Mg2Cd2S3Se [P3m1]; SevenNet-l3i5 (machine-learned potential) (remark: without LO-TO splitting); highest Γ-point phonon frequency 344 1/cm
monoclinic CdIn₂Se₂Te₂ [C2, No. 5]; PBEsol+D3(BJ) (remark: without LO-TO splitting); highest Γ-point phonon frequency 209 1/cm
trigonal PbZnSSe [P3m1, No. 156]; PBEsol (remark: without LO-TO splitting); highest Γ-point phonon frequency 289 1/cm
trigonal Sn₂GeSi [P3m1, No. 156], -0.75% biaxial strain in the (0001) plane; LDA (remark: without LO-TO splitting); highest Γ-point phonon frequency 351 1/cm
zinc-blende FeN [F4̄3m, No. 216], +1.2% biaxial strain in the (001) plane; PET-MAD-S 1.6 (machine-learned potential) (remark: without LO-TO splitting); highest Γ-point phonon frequency 656 1/cm
B2 ScRu [Pm3̄m, No. 221], at 4 GPa; PBEsol (remark: without LO-TO splitting); highest Γ-point phonon frequency 230 1/cm
W2MoSi6 [C222]; PBE (remark: without LO-TO splitting); highest Γ-point phonon frequency 413 1/cm
Ba2BiTaS6 [Fm-3m]; MACE-MPA-0 (machine-learned potential) (remark: without LO-TO splitting); highest Γ-point phonon frequency 399 1/cm
tetragonal TaBiV₂O₁₀ [P4, No. 75]; SevenNet-l3i5 (machine-learned potential) (remark: without LO-TO splitting); highest Γ-point phonon frequency 927 1/cm
monoclinic WMoS₂Se₂ [Cm, No. 8], +1.6% uniaxial strain along [010], other dimensions held; PBE+D3(BJ) (remark: without LO-TO splitting); highest Γ-point phonon frequency 402 1/cm
Sc5Ga2N7 [R-3m]; PET-OMat-S (machine-learned potential) (remark: without LO-TO splitting); highest Γ-point phonon frequency 644 1/cm
rhombohedral SiGe [R3̄m, No. 166]; Tersoff (force field) (remark: without LO-TO splitting); highest Γ-point phonon frequency 506 1/cm; vs measured: Si0.5Ge0.5 (diamond-type random alloy, Fd-3m): highest zone-centre phonon = 490 cm⁻¹ (film, 300 K, Raman scattering)
hexagonal TaAl [P6̄m2, No. 187]; EAM (force field) (remark: doubtful: it relaxed to a cell whose proportions differ from the given one's by over 8%; without LO-TO splitting); highest Γ-point phonon frequency 212 1/cm
cubic NiCu [Pm3̄m, No. 221]; PBEsol (remark: without LO-TO splitting); highest Γ-point phonon frequency 274 1/cm
rhombohedral RhPt [R3̄m, No. 166], +1.6% biaxial strain in the (0001) plane; PBEsol (remark: without LO-TO splitting); highest Γ-point phonon frequency 231 1/cm
TaSnTe4, sheet; r2SCAN (remark: without LO-TO splitting); highest Γ-point phonon frequency 178 1/cm
Cd4SnSe4Te [R3m]; PET-OMat-S (machine-learned potential) (remark: without LO-TO splitting); highest Γ-point phonon frequency 152 1/cm
trigonal Ge₃Si [P3m1, No. 156], +2.25% shear strain between [0001] and [11-20]; PBEsol (remark: without LO-TO splitting); highest Γ-point phonon frequency 391 1/cm
orthorhombic WMoRuCo [Pmmm, No. 47]; PET-OMat-S (machine-learned potential) (remark: without LO-TO splitting); highest Γ-point phonon frequency 232 1/cm
cubic CdS [F4̄3m, No. 216]; PBEsol (remark: without LO-TO splitting); highest Γ-point phonon frequency 232 1/cm; vs measured: CdS (F-43m): highest zone-centre phonon = 246 cm⁻¹ (film, 4.1 nm, 100 K, in situ resonant Raman)
trigonal InGaSb₂ [P3m1, No. 156], +1% biaxial strain in the (0001) plane; SevenNet-0 (machine-learned potential) (remark: without LO-TO splitting); highest Γ-point phonon frequency 168 1/cm
In2GaAlSb4 [Cm]; PBE (remark: without LO-TO splitting); highest Γ-point phonon frequency 294 1/cm
cubic C [Fd3̄m, No. 227]; PBE (remark: without LO-TO splitting); highest Γ-point phonon frequency 1293 1/cm; vs measured: highest zone-centre phonon = 1332 cm⁻¹ (diamond, single crystal, Raman)
trigonal Mg₂AsCl [P3m1, No. 156], +1.2% biaxial strain in the (0001) plane; MACE-MPA-0+D3(BJ) (machine-learned potential) (remark: without LO-TO splitting); highest Γ-point phonon frequency 320 1/cm